compound & space group & case & measured & method & result \\
\hline
KO3Br & R3m & (11-20) surface, 8.9 Å film & - & HSEsol & VBM depth below vacuum 7.70 eV \\
trigonal InGaPAs & P3m1, No. 156 & (11$\bar{2}$0)-oriented surface, 4.1 Å film & - & GGA-PBE & CBM depth below vacuum 3.76 eV \\
cubic germanium nitride (Ge$_{3}$N$_{4}$) & I$\bar{4}$3d, No. 220 & - & - & PBE+D3(BJ) & theoretical largest eigenvalue gap in the neighborhood of the Fermi level 1.479 eV; theoretical highest occupied to lowest unoccupied eigenvalue gap 1.479 eV \\
Hg4Te3Se & P-43m & - & - & PET-MAD-S 1.6+D3(BJ) (machine-learned potential) & G$_{H}$ 11.00 GPa; polycrystalline Young's modulus (Hill) 30.38 GPa; max. Γ phonon freq. (computed cell) 154.0 cm^-1; mixing enthalpy with respect to F$\bar{4}$3m HgTe and F$\bar{4}$3m HgSe 7.173 meV atom⁻¹; Poisson's ratio (Voigt–Reuss–Hill average) 0.381; longitudinal sound velocity v$_{l}$ (polycrystalline) 2.697 km s⁻¹ \\
MgZn3S4 & P3m1 & neutral Mg vacancy, 32-atom cell & - & GGA-PBEsol & mean outward NN displacement Δr around the defect -0.106 Å; largest displacement of a host atom 0.122 Å \\
orthorhombic W$_{3}$MoS$_{8}$ & Pmm2, No. 25 & neutral Mo$_{W}$ (site 1 of 3), 24-atom cell & Mo0.25W0.75S2 (alloy, P63/mmc): band gap 2.27 eV (1 layer, 300 K, scanning tunnelling spectroscopy) & HSE & theoretical largest eigenvalue gap in the neighborhood of the Fermi level 1.391 eV; theoretical highest occupied to lowest unoccupied eigenvalue gap 1.391 eV \\
L11 PtCu & - & (10$\bar{1}$0)-oriented surface, 5.5 Å film & - & GGA-PBE & WF 5.10 eV \\
marcasite-type copper diselenide & - & - & a = 5.025, b = 6.194, c = 3.745 Å (diffraction, on the paper's own axes) & GGA-PBE & D$_{calc}$ 6.121 g/cc; average nearest-neighbor distance ⟨d$_{NN}$⟩ 2.440 Å; unit-cell parameter a 5.051 Å; length of lattice vector b 6.252 Å; lattice parameter c 3.806 Å; mean Se NN distance 2.374 Å \\
tetragonal TaWMo & I4mm, No. 107 & Nb$_{W}$, 11.1% Nb & - & r²SCAN+SOC & DOS within ~0.4 eV of E$_{F}$ 0.447 states/eV per atom \\
trigonal ScCu$_{2}$InO$_{4}$ & P$\bar{3}$m1, No. 164 & neutral Vac$_{Cu}$, 32-atom cell & - & HSEsol & theoretical largest eigenvalue gap in the neighborhood of the Fermi level 1.736 eV; theoretical highest occupied to lowest unoccupied eigenvalue gap 0.000 eV \\
monoclinic Fe$_{4}$CoPt$_{2}$Ni & Cm, No. 8 & - & - & PET-OMat-S (machine-learned potential) & B$_{0}$ 158 GPa \\
monoclinic YSc$_{2}$AlN$_{4}$ & P2/m, No. 10 & - & - & HSE03 & theoretical bandgap 1.09 eV \\